Simulation summary

hybrid DFT (HSE06) predicts that MnCo2Pt (#123) has a volume of 14 Å³ per atom. In experiments on unstrained HgS (F-43m), the volume is 25.05 Å³/atom (diffraction). WC predicts that metacinnabar (HgS) (biaxial ε_∥ = +1%, (001) plane) has a volume of 25 Å³ per atom. hybrid DFT (HSE06) gives TaZr3Ti2N6 (#164) a volume of 11 Å³ per atom. DFT (r2SCAN) gives Cs2CdHgSb2 (#187) a volume of 41 Å³ per atom. mBEEF predicts that ScPtPdIn (#216) has a volume of 17 Å³ per atom. DFT (LDA) gives Pb3Ge4S3Se4 (#160) a volume of 23 Å³ per atom. DFT (r2SCAN) predicts that NbTa5C6 (#164) has a volume of 11 Å³ per atom. As measured, Sn (Fd-3m) at ambient pressure has a volume of 34.19 Å³/atom (diffraction). PET-OMAD-S (machine-learned potential) gives α-Sn (Fd-3m) (at 0.5 GPa) a volume of 34 Å³ per atom. DFT (r2SCAN) gives Sr5CaGeO8 (#71) a volume of 16 Å³ per atom. hybrid DFT (HSE06) predicts that AuMg5 (#189) has a volume of 20 Å³ per atom. DFT-PBEsol gives RhPtRuAl3 (#99) a volume of 13 Å³ per atom. DFT-PBEsol gives In5PAs3Sb (#160) a volume of 29 Å³ per atom. PET-OMAD-S+D3(BJ) (machine-learned potential) gives Ag2HgCl2Br2 (#5) a volume of 26 Å³ per atom. SevenNet-l3i5 (machine-learned potential) gives HgZn3SeTe3 (#25) a volume of 30 Å³ per atom. rVV10 predicts that MgSnZn2O4 (Pmm2) has a volume of 14 Å³ per atom. r2SCAN+D4 gives Na6OSe2 (#164) a volume of 20 Å³ per atom. hybrid DFT (HSE06) predicts that TiNb2MoN4 (#25) has a volume of 10 Å³ per atom. DFT-PBEsol gives Na2LaBiTeS3 (Pm) a volume of 26 Å³ per atom. MACE-MPA-0 (machine-learned potential) predicts that NiPt5Cu4Ga2 (#12) (at 12 gigapascals) has a volume of 13 Å³ per atom. SevenNet-0 (machine-learned potential) gives Ba2ZrSnO6 (#225) a volume of 15 Å³ per atom. As measured, BaAl2Ge2O8 (C2/c) has a volume of 15.11 Å³/atom (diffraction). PET-OMat-S (machine-learned potential) predicts that BaAl2Ge2O8 (#147) has a volume of 16 Å³ per atom. Measurements on MgS (Fm-3m) find a volume of 17.61 Å³/atom (diffraction). PET-OMat-S+D3(BJ) (machine-learned potential) predicts that MgS (#160) has a volume of 22 Å³ per atom. hybrid DFT (HSE06) predicts that Rb2VF4 (I4/mmm) (+1% biaxial strain in the (001) plane) has a volume of 18 Å³ per atom. DFT-PBEsol gives Ti2WAl3 (#65) a volume of 15 Å³ per atom. DFT-PBEsol predicts that CsWBr6 (#166) (biaxial ε_∥ = +4.5%, (0001) plane) has a volume of 36 Å³ per atom. vdW-DF3-opt2 predicts that YScPd2 (#225) has a volume of 19 Å³ per atom. rev-vdW-DF2 predicts that Ti2Ir (#139) has a volume of 15 Å³ per atom. hybrid DFT (HSE06) gives LaAlSeS (Pm) a volume of 24 Å³ per atom. vdW-DF3-opt2 gives La2Hf2O7 (#12) a volume of 18 Å³ per atom. SCAN gives Pt6AuSb (#225) a volume of 16 Å³ per atom. hybrid DFT (HSE06) gives V4ReMo3 (#69) a volume of 14 Å³ per atom. hybrid DFT (HSE06) predicts that TaPt5 (#12) has a volume of 15 Å³ per atom.